Calculated properties

AgGaSSe in Pm; PBE+D3(BJ); cell length b 3.786 angstrom; lattice constant c 10.41 angstrom; ρ_calc 6.332 g/cm³; β (conventional cell) 90.18 °; shortest Ag–neighbor distance in the first coordination shell 2.521 angstrom
InCuO in Cmme, orthorhombic; PBEsol (remark: doubtful); cell length b 8.509 angstrom; lattice constant c 4.037 angstrom
Al2Hf2O7 in C2/m, monoclinic; r²SCAN; cell length b 7.203 angstrom; lattice constant c 5.191 angstrom; ρ_calc 6.489 g/cm³; ⟨dNN⟩ 1.804 angstrom; β (conventional cell) 107.1 °
TiPt7Si8 in Pm, monoclinic; r²SCAN; cell length b 3.584 angstrom; ρ_calc 11.21 g/cm³; ⟨dNN⟩ 2.434 angstrom; β (conventional cell) 95.39 °
TiMnO4 in Cmmm, orthorhombic; PBE (remark: doubtful); cell length b 6.449 angstrom
Cu3GeO4 in Cm, monoclinic; rev-vdW-DF2; cell length b 3.907 angstrom; lattice constant c 8.906 angstrom; ρ_calc 6.051 g/cm³; ⟨dNN⟩ 1.935 angstrom; β (conventional cell) 107.6 °; d_max from Ge to its first coordination shell 2.113 angstrom
GeS, two-dimensional structure; PBEsol (remark: doubtful); cell length b 4.032 angstrom
Ge2STe in Cm, monoclinic, -2.4% uniaxial strain along [100]; PBE; cell length b 4.045 angstrom; lattice constant c 6.932 angstrom; ρ_calc 5.189 g/cm³; ⟨dNN⟩ 2.606 angstrom; shortest Ge–neighbor distance in the first coordination shell 2.502 angstrom; average strain perpendicular to the loading direction 0.392 %
B4NPAs2 in Pmm2, orthorhombic, at 3 GPa; PBE+D3(BJ); cell length b 6.328 angstrom; ρ_calc 3.690 g/cm³; ⟨dNN⟩ 1.719 angstrom; (V − V0)/V0 -9.180 %
AuSe2 in Pnnm; PBE (remark: doubtful); cell length b 8.062 angstrom
KCuH2O2 in C2, monoclinic; PBE+D3(BJ) (remark: doubtful); cell length b 6.124 angstrom
RbCSeF3 in P2_1/c, monoclinic; PBEsol (remark: doubtful); cell length b 9.528 angstrom
TlCuO in Cmcm, orthorhombic; PBEsol (remark: doubtful); cell length b 7.413 angstrom
AlB2P3 in Fmm2; rev-vdW-DF2 (remark: doubtful); cell length b 7.445 angstrom
FePI in Pmn2_1, orthorhombic, -2% uniaxial strain along [010]; PBEsol (remark: doubtful); cell length b 5.002 angstrom; shortest I–neighbor distance in the first coordination shell 2.557 angstrom; d_max from I to its first coordination shell 2.810 angstrom
Sn4GeS3Te2 in Cm, monoclinic, +4.5% uniaxial strain along [010]; PBEsol; cell length b 4.346 angstrom; ρ_calc 5.761 g/cm³
InAgO in Cmme, orthorhombic, at 15 GPa; PBEsol; cell length b 8.561 angstrom; lattice constant c 3.061 angstrom; ρ_calc 8.775 g/cm³; ⟨dNN⟩ 2.116 angstrom
Ga2B2N3Sb in Pmm2, orthorhombic, at 2 GPa; rev-vdW-DF2 (remark: doubtful); cell length b 6.015 angstrom
Se5S in P1, triclinic; r2SCAN+D3(BJ); cell length b 6.503 angstrom; lattice constant c 6.563 angstrom; ρ_calc 4.417 g/cm³; ⟨dNN⟩ 2.303 angstrom; shortest S–neighbor distance in the first coordination shell 2.229 angstrom; d_max from S to its first coordination shell 2.234 angstrom
Fe2RhCo in Cmmm, orthorhombic; PBEsol; cell length b 11.62 angstrom; ρ_calc 9.373 g/cm³; ⟨dNN⟩ 2.480 angstrom
Zn3GeO4 in Cm, monoclinic, at 2 GPa; PBEsol; cell length b 5.394 angstrom; lattice constant c 6.834 angstrom; ρ_calc 5.554 g/cm³; (V − V0)/V0 -2.281 %
LiPbAlAs2 in Pmmm, orthorhombic; LDA (remark: doubtful); cell length b 4.608 angstrom
RbOH in Cmcm, orthorhombic; PBE (remark: doubtful); cell length b 12.46 angstrom; d_max from Rb to its first coordination shell 3.256 angstrom
Co2Pt3PdSi3 in Amm2, orthorhombic, +2.25% uniaxial strain along [100]; PBEsol (remark: doubtful); cell length b 10.92 angstrom; lattice constant c 6.244 angstrom; shortest Pd–neighbor distance in the first coordination shell 2.342 angstrom; d_max from Pd to its first coordination shell 2.390 angstrom; average strain perpendicular to the loading direction -0.858 %
Mg10GaBi in C2, monoclinic; PBE; cell length b 5.493 angstrom; ρ_calc 3.142 g/cm³; ⟨dNN⟩ 3.111 angstrom
RbTlBi2O4 in C2; PBE (remark: doubtful); cell length b 10.11 angstrom; lattice constant c 5.905 angstrom; d_max from O to its first coordination shell 2.312 angstrom
Ag2FBr in Amm2, orthorhombic, at 8 GPa; PBEsol (remark: doubtful); cell length b 3.636 angstrom
alpha-AuO2F6, at 8 GPa; r2SCAN+D3(BJ) (remark: doubtful: two programs disagree under rev-vdW-DF2); cell length b 4.652 angstrom; shortest O–neighbor distance in the first coordination shell 1.162 angstrom; d_max from O to its first coordination shell 1.162 angstrom; vs observed: AuO2F6 (P-1): a = 4.935, b = 4.98, c = 5.013 Å (single crystal, 151 K, single-crystal X-ray diffraction, on the paper's own axes)
AuCuO in Cmme, orthorhombic; LDA (remark: doubtful); cell length b 6.843 angstrom; d_max from O to its first coordination shell 2.023 angstrom
Ge2SSe, two-dimensional structure; PBE (remark: doubtful); cell length b 4.311 angstrom
CaHfPd4P4 in C2/m, monoclinic, -2% uniaxial strain along [010]; PBE; cell length b 3.931 angstrom
alpha-BeCl2 in Ibam, orthorhombic, +1% biaxial strain in the (100) plane; r2SCAN+D3(BJ); cell length b 9.831 angstrom; lattice constant c 5.255 angstrom; ρ_calc 1.998 g/cm³; ⟨dNN⟩ 2.029 angstrom; shortest Be–neighbor distance in the first coordination shell 2.029 angstrom; d_max from Be to its first coordination shell 2.029 angstrom; vs observed: BeCl2 (Ibam): a = 5.285, b = 9.807, c = 5.227 Å (diffraction, on the paper's own axes); unstrained BeCl2 (orthorhombic, Ibam): density = 1.9 g/cm³ (298 K)